Calculated properties

Calculations on AuAgC4P4 in P2/c with PBEsol (remark: doubtful) yield a hole eff. mass (directional harmonic avg.) of 1.147 m0.
Calculations on K4SnPb3Br12 in I4/m, tetragonal with r2SCAN yield a volume of 38 A^3/atom.
Calculations on In5AlN4Sb2 in P3m1, trigonal with PET-OMAD-S (machine-learned potential) yield a volume of 19 A^3/atom.
Calculations on Sn2Si5C6Ge in R3m, rhombohedral with GFN1-xTB (tight binding) yield an average DOS within approximately ±0.4 eV of the Fermi level of 0.073 states/eV per atom.
Measurements on unstrained ZnV2O6 (C2/m) find a band gap of 2.09 eV (powder, diffuse reflectance). With HSE06, we obtain for brannerite-type ZnV2O6 (under uniaxial strain of +2% in the [001] direction) a calculated VBM–CBM gap of 3.7 eV.
With PET-OMat-S (machine-learned potential), we obtain for Ru2Hf2C3 in C2/m, monoclinic a volume of 13 A^3/atom.
Calculations on Mn2Mo3Pt2Ni3 in P4/mmm (+1% biaxial strain in the (110) plane) with BEEF-vdW yield an average DOS within approximately ±0.2 eV of the Fermi level of 0.840 states/eV per atom, an electron spin polarization in an energy window around E_F of -6.89 % and a maximum local spin moment of 3.445 μ_B.
Calculations on VPt2S6 in R-3, rhombohedral (FM) with LDA yield a magnetic moment per atom of 0.1 μB per atom.